Computed values

formula & symmetry & case & functional & remark & result & measured \\
\hline
MnO2 & Fd-3m & (001) surface, 8.0 Å film & r2SCAN & not the ground state & maximum local spin moment 2.678 μ_B & - \\
CsGdZnTe3 & Cmcm & I substituting for Te (4-fold site), 1 in 18 & PBEsol & - & total magnetization of the cell 41.04 μ_B; maximum local spin moment 6.842 μ_B & - \\
BaInGa2Ge & C2 & Sn substituting for Ge, 1 in 5 & r2SCAN+SOC & - & electronic density of states near the Fermi level (within about 0.4 eV) 0.314 states/eV per atom & - \\
intermetallic Hf$_3$Zr$_3$FeBi$_2$ & P31m, trigonal & - & PBEsol & - & electronic density of states near the Fermi level (within about 0.4 eV) 0.912 states/eV per atom & - \\
Sc6SbAs3S2 & P-1 & neutral N interstitial, 36-atom cell & MS1 & - & electronic density of states near the Fermi level (within about 0.4 eV) 0.290 states/eV per atom & - \\
yttrium boride YB$_6$ & Pm-3m, cubic & K-on-Y substitution (K$_{\mathrm{Y}}$), site fraction 1/4 & PBEsol & doubtful & substitution energy 1.34 eV & - \\
C15 NbCo$_2$ & - & Li-on-Nb substitution (Li$_{\mathrm{Nb}}$), site fraction 1/8 & r2SCAN & - & electronic density of states near the Fermi level (within about 0.4 eV) 1.036 states/eV per atom; near-E$_F$ spin polarization -16.29 % & - \\
HfTiTa$_2$Pt$_2$S$_{12}$ & P1, triclinic & - & r2SCAN+D3(BJ) & - & density 6.316 g/cm^3; mean nearest-neighbour (NN) spacing 2.404 Å; lattice parameter along the a axis 6.767 Å; length of lattice vector b 6.970 Å; length of lattice vector c 8.889 Å; average distance from Hf to its 6 nearest neighbors 2.531 Å & - \\
barium tantalum niobium oxide Ba$_5$Ta$_3$NbO$_{15}$ & P3m1, trigonal & - & r2SCAN & - & density 7.500 g/cm^3; mean nearest-neighbour (NN) spacing 2.096 Å; lattice parameter along the a axis 5.808 Å; length of lattice vector c 11.84 Å; average distance from Ta to its 3 nearest neighbors 1.918 Å; average distance from Nb to its 3 nearest neighbors 1.842 Å & - \\
hafnium titanium telluride Hf$_2$TiTe$_6$ & - & two-dimensional crystal & HSEsol & doubtful & vacuum work function 4.91 eV & - \\
SrPtAuSn2 & - & (100) film, about 9 Å thick (on the ordered crystal's own axes), with In for the outermost Sn & PBEsol & - & mean nearest-neighbour (NN) spacing 2.780 Å; thickness t measured between outermost atomic centres 7.688 Å; first-neighbor distance from a substitutional site to the film's host atoms 2.661 Å & - \\
intermetallic NbW$_3$Mo$_2$ & Imma, orthorhombic & - & PBEsol & - & θ$_D$ from the mean sound velocity 393.5 K & - \\
EuAuAs & P63/mmc & (11-20) surface, 6.6 Å film & PBEsol & - & calculated bandgap energy 0.00 eV & bulk EuAuAs (P63/mmc): band gap = 0 eV (metallic, no gap) \\
YSc2ZrSb2 & I4mm & - & PBEsol & - & electronic density of states near the Fermi level (within about 0.4 eV) 1.043 states/eV per atom & - \\
intermetallic UAl$_3$ & Pm-3m, cubic & - & HSE06 & not the ground state & electronic density of states near the Fermi level (within about 0.2 eV) 0.379 states/eV per atom; near-E$_F$ spin polarization 16.89 %; maximum local spin moment 2.345 μ_B & - \\
Na$_5$HClF$_3$ & Cm, monoclinic & - & SevenNet-0+D3(BJ) (machine-learned potential) & - & average volume per atom 14.4 Å³/atom & - \\
intermetallic Nb$_2$Mn$_3$Rh & P6$_3$/mmc, hexagonal & Cu-on-Rh substitution (Cu$_{\mathrm{Rh}}$), site fraction 1/6 & PBEsol & - & substitution energy 0.91 eV & - \\
intermetallic BaPt$_4$In & F-43m, cubic & Eu-on-Ba substitution (Eu$_{\mathrm{Ba}}$), site fraction 1/4 & PBEsol+U & - & electronic density of states near the Fermi level (within about 0.4 eV) 0.447 states/eV per atom; near-E$_F$ spin polarization 15.92 %; total magnetization of the cell 6.853 μ_B; maximum local spin moment 6.661 μ_B & - \\
β-Ge$_3$N$_4$ & P6$_3$/m, hexagonal & - & rSCAN & - & calculated largest energy gap near the Fermi level 2.768 eV; calculated highest occupied to lowest unoccupied eigenvalue gap 2.768 eV & - \\
Hf$_3$Zr$_2$Se$_6$Te$_4$ & P3m1, trigonal & neutral Se monovacancy (V$_{\mathrm{Se}}$) (site 1 of 6), 45-atom cell, μ$_i$ = μ$_i$(pure element) & SevenNet-0 (machine-learned potential) & doubtful: it includes the strain energy of another functional's geometry & formation energy 2.78 eV & - \\
intermetallic Ti$_3$MoGa$_2$(110) & P4/mmm, tetragonal & 11.3 Å thin film & PBEsol & - & electronic density of states near the Fermi level (within about 0.2 eV) 0.947 states/eV per atom & - \\
lithium tantalum oxide Li$_7$TaO$_6$ & R3, rhombohedral & Mn-on-Li substitution (Mn$_{\mathrm{Li}}$) (site 1 of 3), site fraction 1/14 & PBEsol & - & calculated highest occupied to lowest unoccupied eigenvalue gap 0.000 eV & - \\
intermetallic CoPd$_4$Al$_5$(110) & P4/mmm, tetragonal & 4.2 Å thin film & HSE06 & doubtful: it includes the strain energy of another functional's geometry & γ$_{surf}$ 1.41 J/m² & - \\
MgGeAs$_2$ & I-42d, tetragonal & Cu-on-Mg substitution (Cu$_{\mathrm{Mg}}$), site fraction 1/8 & HSE06 & - & calculated largest energy gap near the Fermi level 1.252 eV; calculated highest occupied to lowest unoccupied eigenvalue gap 0.000 eV & - \\
Ag$_2$ClF$_2$(001) & Fddd, orthorhombic & 7.1 Å thin film & SevenNet-l3i5 (machine-learned potential) & - & γ$_{surf}$ 0.07 J/m² & - \\
intermetallic CoNi$_3$(11-20) & P-6m2, hexagonal & 7.4 Å thin film & PBEsol & - & mean nearest-neighbour (NN) spacing 2.362 Å; distance between the top and bottom atomic planes of the slab 5.942 Å; smallest interatomic separation 2.343 Å & - \\
FePtCu & Imm2 & (100) surface, 6.7 Å film & HSE06 & - & calculated bandgap energy 0.00 eV & - \\
Rh$_4$As$_4$Te$_3$Se & R3, rhombohedral & - & PET-OMAD-S (machine-learned potential) & - & ΔH$_f$ -0.51 eV atom⁻¹ & - \\
intermetallic CoNi$_2$ & - & thin (0001)-oriented layer, roughly 12 Å in thickness, a {111} face of the cubic parent, outermost nickel substituted with platinum & PBEsol & - & net magnetic moment μ 0.87 μ_B/atom & - \\
Ta3Ni4 & I4/mmm & (100) surface, 4.7 Å film & r2SCAN+rVV10 & doubtful: it includes the strain energy of another functional's geometry & γ$_{surf}$ 3.46 J/m² & - \\
AuCu3-type YbTl$_3$(111) & - & 10.9 Å thin film & r2SCAN & doubtful & electronic density of states near the Fermi level (within about 0.2 eV) 0.679 states/eV per atom & - \\
tetragonal PdS & - & Zr-on-Pd substitution (Zr$_{\mathrm{Pd}}$) (site 3 of 3), site fraction 1/16 & vdW-DF-cx & doubtful: it includes the strain energy of another functional's geometry & substitution energy -2.52 eV & - \\